| Crystal | Space group | Case | Method | Remark | Result | measured |
|---|---|---|---|---|---|---|
| BiSbSeTe2 | Cm | +4.5% biaxial strain in the (001) plane | PBE+D3(BJ) | - | calculated energy band gap 0.17 eV | - |
| La2O3 | P-3m1 | on the lattice of Gd2O3 | DFT-PBE | - | K0 197 GPa | La2O3 (P-3m1): bulk modulus 102 GPa (powder, high-pressure X-ray diffraction) |
| Nb2C | P-3m1 | -0.5% biaxial strain in the (0001) plane | DFT-PBEsol | without LO-TO splitting | top zone-centre optical mode 638 1/cm | - |
| MoSSe | P-3m1 | P-3m1 order with 25% unlike pairs | PBE+D3(BJ) | - | energy relative to the P-6m2 ordering with 30% unlike pairs -2.682 meV atom⁻¹ | - |
| α-quartz SiO2 | - | -0.5% biaxial strain in the (0001) plane | DFT-PBE | - | calculated direct band gap 6.178 eV | unstrained SiO2 (P42/mnm): optical gap 8.75 eV (single crystal, 290 K, optical absorption threshold) |
| rock-salt LaAs | - | - | DFT-PBEsol | - | lattice parameter a 6.113 Å; density 6.218 g cm⁻³; mean distance to the closest neighbouring atom 3.056 Å; minimum distance from La to its nearest neighbors 3.056 Å; longest La bond length in the first coordination shell 3.056 Å | a = 6.137 Å (NaCl type) |
| NaTlO | P6_3mc | -0.5% biaxial strain in the (0001) plane | DFT-PBEsol | - | lattice parameter a 3.450 Å; unit-cell edge length c 11.42 Å; density 6.864 g cm⁻³; mean distance to the closest neighbouring atom 2.344 Å; minimum distance from Tl to its nearest neighbors 2.448 Å; longest Tl bond length in the first coordination shell 2.448 Å | - |
| TiNb2MoN4 | P3m1 | -1% biaxial strain in the (11-20) plane | revPBE | - | electronic density of states near the Fermi level (within about 0.2 eV) 0.406 states/eV per atom | - |
| Fe2Co2PtNi | P4mm | - | DFT-PBE | - | volume per atom 12.1 Å3/atom | - |
| LaYAl2O6 | Imm2 | - | SevenNet-0 (machine-learned potential) | - | E_form -3.32 eV/atom | - |
| BaI2 | Pnma | - | PBEsol+D3 | - | calculated direct band gap 3.488 eV | - |
| CoHf2 | Fm-3m | - | SevenNet-0 (machine-learned potential) | - | K0 132 GPa | - |
| Ni3Al5 | P4/mmm | +2% biaxial strain in the (001) plane, other dimensions held | EAM (force field) | doubtful: it relaxed to a cell whose proportions differ from the given one's by over 8% | energy difference ΔE with respect to the unstrained lattice 8.431 meV atom⁻¹; average in-plane normal stress (+ tensile, − compressive) 5.221 GPa | - |
| GaAlO3 | Cm | +2.25% biaxial strain in the (001) plane | HSE06@PBE | - | calculated energy band gap 4.79 eV | GaAlO3 (alloy, R-3c): band gap 6.45 eV (film, XPS energy-loss onset) |
| rhombohedral LiNiO2 | - | +1.2% biaxial strain in the (0001) plane | DFT-PBE | - | total magnetic moment per atom 0.25 Bohr magnetons per atom | - |
| Mg2CuZnO4 | P4mm | on the lattice of Mg2CdZnO4 | AM05 | - | electronic density of states near the Fermi level (within about 0.2 eV) 0.435 states/eV per atom; largest local spin magnetic moment μ_spin 0.001 μ_B | - |